Simulation summary

formula & space group & functional & result & expt. \\
\hline
Au$_5$YBa$_2$S$_6$ & C2/m & r2SCAN & lowest zone-centre optic mode frequency (negative when imaginary) 18.48 1/cm & - \\
TaNb3CN & Cm & PET-OMat-S (machine-learned potential) & lowest zone-centre optic mode frequency (negative when imaginary) 132.5 1/cm & - \\
MnO & F-43m & PBEsol & atomic volume 13.1 Å³ per atom & MnO (Fm-3m): volume = 10.96 Å³/atom (diffraction) \\
W$_5$TiSb$_2$ & P$\bar{4}$m2 & SG4 & enthalpy of formation 0.17 eV/atom & - \\